First-principles data

compound	space group	system	functional	remark	result	experimental value
Ta-V compound TaV	Cmmm	(100) surface plane, film thickness 9.7 Å	DFT (PBE)	-	surface energy γ 2.36 J/m2	-
GeSb2Se2Te2	-	nanosheet	rVV10	doubtful	electron affinity 5.52 eV	-
Y-Nb-Pd compound YNbPd	-	(110)-oriented film, approximately 9 Å thick, with Au on the outermost Pd sites	DFT (PBEsol)	-	electronic DOS in a window of about ±0.2 eV centered on the Fermi energy 1.263 states/eV per atom	-
silver indium antimonide (Ag3In4Sb)	Pm	-	DFT (PBEsol)	-	formation energy 0.02 eV per atom	-
tantalum tungsten oxide (TaWO4)	P-6m2	vanadium replacing Ta, substituted fraction x = 1/4	rVV10	-	cell parameter a 2.904 Å; c lattice constant 9.810 Å; mean dopant-site bond length (CN = 6) 2.026 Å; ΔV/V (per-atom volumes) -1.798 %	-
MoW3Se6Te2	-	nanosheet	DFT (PBE)	doubtful: it includes the strain energy of another functional's geometry	mixing energy relative to isostructural W2Se3Te and Mo2Se3Te sheets -2.408 meV atom⁻¹	-
Cu-Pt compound CuPt	P4/mmm	-	MACE-MPA-0 (machine-learned potential)	-	isotropic shear modulus μ (Hill approximation) 62.64 GPa; isotropic Young's modulus in the Voigt–Reuss–Hill (VRH) scheme 167.5 GPa; Poisson's ratio (Voigt–Reuss–Hill average) 0.337; polycrystalline longitudinal sound velocity 4.054 km s⁻¹; isotropic aggregate VS 2.010 km s⁻¹; θD from elastic constants 279.7 K	CuPt (R-3m): Debye temperature 313.6 K (calorimetric, specific heat below 30 K)
InGaNSb	Cm	nanosheet, thickness of 2 layers	r2SCAN+rVV10+SOC	doubtful	work function Φ 4.65 eV	-
cobalt sulfoantimonide(001) surface	P213	film thickness 8.8 Å	PET-OMat-S (machine-learned potential)	-	surface energy γ 0.77 J/m2	-
Ca2Be4As3P	P1	Si replacing As (Si_As) (site 2 of 3), substituted fraction x = 1/15	MS2	doubtful: it includes the strain energy of another functional's geometry	energy of substitution 2.18 eV	-
Ca2Y2CAs2	P-6m2	-	DFT (PBEsol)	-	formation energy -0.63 eV per atom	-
EuF2	Fm-3m	-	DFT (PBEsol)	-	net magnetic moment μ 2.33 Bohr magnetons per atom	-
Ge2Si5C(100) surface	I-4	film thickness 7.9 Å	DFT (PBEsol)	doubtful: it includes the strain energy of another functional's geometry	surface energy γ 1.47 J/m2	-
AlVSe4	I-4	-	DFT (PBEsol)	-	calculated largest spacing between adjacent energy levels near the Fermi level 0.251 eV; calculated highest occupied to lowest unoccupied eigenvalue gap 0.251 eV	-
Ta3N5	Cmcm	-	PW91	doubtful: it includes the strain energy of another functional's geometry	formation energy -1.33 eV per atom	formation enthalpy -849.8 kJ/mol (powder, high-temperature oxide melt drop solution calorimetry)
CoB4	Pnnm	(010) surface, 8.0 Å film	DFT (PBE)	-	electronic DOS in a window of about ±0.2 eV centered on the Fermi energy 0.336 states/eV per atom	-
MoVS4	P-6m2	Al substituting for V, 1 in 4	SevenNet-0 (machine-learned potential)	doubtful: it includes the strain energy of another functional's geometry	energy of substitution 1.08 eV	-
HfTaC2	P4/mmm	(110) surface, 4.5 Å film	DFT (PBEsol)	-	electronic DOS in a window of about ±0.2 eV centered on the Fermi energy 0.288 states/eV per atom	-
stannite copper cadmium germanium selenide	-	neutral Ge vacancy (V_Ge), 32-atom supercell	DFT (r2SCAN)	doubtful: the moment doesn't fit the electron count, so bands are partly filled on this k-mesh	total magnetic moment per cell 0.528 Bohr magnetons; maximum local spin moment 0.028 Bohr magnetons	-
Fe-Co-Pt compound Fe2Co3Pt3	P-4m2	Cu replacing Fe (Cu_Fe) (next to 8 Co and 4 Pt), with 12.5% copper	DFT (PBEsol)	-	cell parameter a 3.698 Å; c lattice constant 7.344 Å; mean dopant-site bond length (CN = 12) 2.584 Å; ΔV/V (per-atom volumes) -0.076 %	-
GeBiSbS4	R3m	neutral Sb-on-Ge antisite, 28-atom cell, from the pure elements	rev-vdW-DF2	-	defect formation energy 0.23 eV	-
thallium gallium selenide(100) surface	I4/mcm	film thickness 11.7 Å	HSE06@PBE	-	calculated minimum vertical band gap 1.049 eV	-
PtCdPb	F-43m	-	DFT (PBEsol)	-	compression modulus 88 GPa	-
In4AlGaAs6	Cm	-	DFT (PBEsol)	-	formation energy -0.25 eV per atom	-